{"compound": "Ga2AlTe3", "space_group": "No. 12", "method": "HSE06", "theoretical E_g [eV]": 2.11}
{"compound": "orthorhombic Cr2B", "method": "PBEsol", "theoretical E_g [eV]": 0.00, "experimental value": "band gap = 0 eV (a metal, no gap)"}